HSE06 run on KNaZn2P2 (space group P4mm), on the lattice of RbNaZn2P2 finished: lowest ω_opt(Γ) (< 0 if imaginary) = 95.87 cm-1
r2SCAN run on Cu2Sb-type AlGeMn (space group P4/nmm, No. 129), under an applied pressure of 5 GPa finished: volume per atom = 14.3 Å³ per atom; vs experiment: AlGeMn (P4/nmm) at ambient pressure: volume 15.15 Å³/atom (diffraction)
LDA run on Mg2Y (space group I4/mmm, No. 139) (remark: without LO-TO splitting) finished: maximum zone-center phonon frequency (no LO-TO splitting) = 232 cm-1
r2SCAN run on NbSbTa2 (space group P4_2/mmc, No. 131) finished: intrinsic resistivity at 300 K = 59.7 μΩ-cm
PBEsol run on AsBiO6Sc2 (space group R3m, No. 160) finished: static dielectric constant ε_0 = 14.4
PBEsol+DMFT run on hcp Ru (space group P63/mmc) finished: largest screened d-shell local moment in the paramagnetic phase = 0.092 μ_B, max. instantaneous d moment = 1.585 μ_B, quasiparticle mass enhancement 1/Z = 1.185
HSE06 run on Cs2F6LiNa3 (space group C2, No. 5) finished: calculated direct band gap = 8.124 eV
PBEsol run on CuF2K (space group R-3m, No. 166) finished: volume per atom = 20.2 Å³ per atom
PBEsol run on L12 Pd3Pt (space group Pm-3m, No. 221), -2% equibiaxial strain in (001) (remark: doubtful) finished: average electron speed at the Fermi level = 2.630 10⁵ m/s
PET-OMat-S (machine-learned potential) run on Ba2HfO6Pt (space group Fm-3m, No. 225) finished: lowest ω_opt(Γ) (< 0 if imaginary) = 112.1 cm-1, average κ_L at 300 K = 7.020 W/m·K, mean κ_lat of the monoisotopic crystal at T = 300 K = 7.053 W/m·K
LDA run on NbS8W3 (space group R-3m, No. 166) (remark: doubtful: it includes the strain energy of another functional's geometry) finished: formation energy per atom = -0.83 eV/atom
HSE06 run on Al4CdO8Zn (space group R3m, No. 160) finished: calculated band gap E_g = 4.23 eV
mBEEF run on CLaN2O2Y (space group P3m1, No. 156) (remark: doubtful) finished: average electron effective mass = 1.89 m₀
r2SCAN run on HgMgTe3Zn (space group Pmm2, No. 25) finished: formation energy per atom = -0.59 eV/atom
r²SCAN+SOC run on BaGaPtSn2 (space group Imm2, No. 44) (remark: doubtful: it includes the strain energy of another functional's geometry) finished: formation energy per atom = -0.71 eV/atom
HSE06 run on CMgN2 (space group R-3m, No. 166) finished: calculated direct band gap = 5.931 eV
HSE06 run on GaTi3 (space group I4/mmm, No. 139) finished: calculated band gap E_g = 0.00 eV
r2SCAN run on MgCd2ZnS4 (space group Pm) finished: direction-averaged hole mass m_h (harmonic mean) = 0.540 m₀
rMS-RPBEl run on MnRuAl (space group P4/nmm) finished: formation energy per atom = -0.24 eV/atom
HSE06 run on In2O5SeSr3 (space group P4/mmm, No. 123), in the Ba3In2O5Se lattice finished: calculated direct band gap = 1.041 eV
PBEsol run on CuInPd2 (space group I4/mmm, No. 139) finished: elastic modulus C13 = 147.6 GPa, elastic modulus C33 = 200.2 GPa, elastic modulus C44 = 80.20 GPa, polarization-averaged intraband plasma energy = 6.915 eV, Drude ħω_p (ab-plane component) = 6.000 eV, intraband plasma energy for polarisation parallel to the c axis = 8.454 eV
AM05 run on CoMnRuSn (space group Pmmm, No. 47) finished: DOS within ~0.4 eV of E_F = 0.711 states/eV per atom, spin polarization around the Fermi energy = 36.58 %, largest local magnetic moment (spin contribution) = 3.301 μ_B
PBEsol run on CGeSi4 (space group Cm, No. 8) finished: volume per atom = 16.6 Å³ per atom
optB88-vdW run on LaPdPt4 (space group P-6m2, No. 187) finished: DOS within ~0.2 eV of E_F = 0.759 states/eV per atom
PBEsol run on CrIr3 (space group Pm-3m, No. 221), +3% [111] uniaxial strain finished: net spin moment = 0.30 μB/atom
PBEsol run on BaO6PV (space group P312, No. 149) finished: elastic modulus C13 = 61.32 GPa, elastic modulus C33 = 160.2 GPa, elastic modulus C44 = 41.12 GPa, ν (Hill average) = 0.323, polycrystalline longitudinal sound velocity = 6.423 km/s, transverse acoustic velocity v_T in polycrystalline form = 3.282 km/s
OFR2 run on AgSnTi (space group F-43m, No. 216) (remark: not the ground state) finished: DOS within ~0.2 eV of E_F = 1.353 states/eV per atom, average electron speed at the Fermi level = 1.335 10⁵ m/s, spin polarization around the Fermi energy = 78.14 %, largest local magnetic moment (spin contribution) = 0.712 μ_B
vdW-DF3-opt2 run on CaAg2Sn (space group P4/mmm) finished: volume per atom = 21.8 Å³ per atom
PBEsol run on CLiNO (space group R-3, No. 148) (remark: without LO-TO splitting) finished: maximum zone-center phonon frequency (no LO-TO splitting) = 2171 cm-1
DD-RSH-CAM run on chalcopyrite As2SiZn, under an applied pressure of 1.5 GPa finished: calculated direct band gap = 1.751 eV; vs experiment: As2SiZn (chalcopyrite, I-42d) at ambient pressure: smallest direct gap 2.13 eV (300 K, A transition, pseudodirect material)
r2SCAN run on CdNaRbTe2 (space group I-4m2, No. 119) finished: formation energy per atom = -0.98 eV/atom
r2SCAN run on Br5GaK4 (space group I4, No. 79), +3% equibiaxial strain in (001) finished: lowest ω_opt(Γ) (< 0 if imaginary) = 22.02 cm-1, ε_∞ (isotropic average) = 2.772, mean long-wavelength refractive index = 1.665, optical birefringence (extraordinary minus ordinary) = 0.023